We ran r2SCAN on GaCu2Fe2 (space group R-3m) and found that its ΔH_f is 0.01 eV/atom.

We ran r2SCAN on GaCd2CuS4 (space group Pmn21) and found that its ΔH_f is -0.74 eV/atom.

When Cu(i) in CuGe12Si16P3 (space group P1) is calculated with r2SCAN, the ΔV_rel(Cu_i) is 14.6 Å3 and the change in total magnetization of the cell upon insertion of one Cu atom is 1 μB.

When Zn6Sr5As8 (space group C2/m) is calculated with r2SCAN, the net spin moment is 0.00 Bohr magnetons per atom.

When Ru5MgSc6 (space group Immm) is calculated with r2SCAN, the ΔH_f is -0.52 eV/atom.

When FeCo4Ni4 (space group I4/mmm) is calculated with r2SCAN, the mass density is 9.05 g/cm^3, the ΔE vs. competing phases is 51 meV atom⁻¹, the cohesive energy of the solid is 4.70 eV/atom and the DOS(E_F) is 0.96 per eV per atom.

When Zn3Al2S6 (space group R3) is calculated with r2SCAN, the net spin moment is 0.00 Bohr magnetons per atom.

When Ta8La7CaO8N16 (space group P1) is calculated with HSE06, the maximum local magnetic moment is 0.43 μB and the magnetic polarization J is 0.00 T.

When the CaCu5-type Cu5Sr (30-31) surface is calculated with r2SCAN, the specific surface energy is 1.13 J m-2.

When the (110) surface of ZrPd4Au4 (space group I4/mmm) is calculated with r2SCAN (remark: on (110), with the saddle 0.19 eV below the gas), the r2SCAN activation energy for H2S dissociation from the gas phase is 0.00 eV.

When Cd3Ag (space group P-6m2) is calculated with r2SCAN, the mass density is 9.21 g/cm^3, the ΔE vs. competing phases is 20 meV atom⁻¹, the cohesive energy of the solid is 1.55 eV/atom and the DOS(E_F) is 0.27 per eV per atom.

We ran r²SCAN+D4 on TaSe3 (space group P21/m) and found that its G is 25 GPa and its Young's modulus is 63 GPa.

We ran r²SCAN+rVV10 on the Sn3NaSe4 (100) surface (space group I4/mmm) and found that its specific surface energy is 0.32 J m-2.

We ran r²SCAN+rVV10 on Sn3Sb4 (space group R-3m) and found that its G is 27 GPa and its Young's modulus is 68 GPa.

We ran r2SCAN on VCu2KSe4 (space group Ama2) and found that its r2SCAN high-frequency relative permittivity is 6.46.

We ran r2SCAN on TiAl2Ca3Si3O13F2 (space group Cc) and found that its atomic volume is 11.1 Å3/atom.

When GeMoO2 (space group P-1) is calculated with r2SCAN, the net spin moment is 0.00 Bohr magnetons per atom.

When SnRhHf (space group P-62c) is calculated with r2SCAN, the ΔH_f is -0.78 eV/atom.

When the (010) surface of NaSrFeF6 (space group P212121) is calculated with r²SCAN+U, the specific surface energy is 0.48 J m-2.

When the (112) surface of BaAl3Si (space group I4mm) is calculated with PBEsol, the specific surface energy is 0.74 J m-2.

When Sn4Be8MoSi3P16 (space group I-4) is calculated with HSEsol, the maximum local magnetic moment is 1.16 μB and the magnetic polarization J is 0.00 T.

We ran r2SCAN on the AlW3V4 (001) surface (space group Pmmm) and found that its ΔE_ads(H2O) at the r²SCAN level is -0.75 eV, its ΔE_ads(NH3) at the r²SCAN level is -1.07 eV and its ΔE_ad(H2O) − ΔE_ad(NH3) from DFT with r²SCAN is 0.322 eV.

When GdO2H2Cl (space group P21/m) is calculated with r2SCAN, the mass density is 5.19 g/cm^3, the ΔE vs. competing phases is -48 meV atom⁻¹ and the cohesive energy of the solid is 4.88 eV/atom.

When BeO (space group Pm-3n) is calculated with r²SCAN+rVV10, the atomic volume is 8.3 Å3/atom. As measured, BeO (P63mc) has a volume of 6.90 Å³/atom (diffraction).